Simulation summary

| Crystal | Space group | Case | Method | Calculated E_gap [eV] | experiment |
|---|---|---|---|---|---|
| monoclinic thallium strontium iron chloride (TlSrFe2Cl8) | C2/m | - | HSE06 | 0.34 | - |
| Ag2MoO4 | Fd-3m | on the r2SCAN structure | G0W0@HSE06 | 4.46 | optical gap = 3.38 eV (the highest of five samples, the lowest being 3.30 eV, at an unstated temperature, by diffuse reflectance, on a powder) |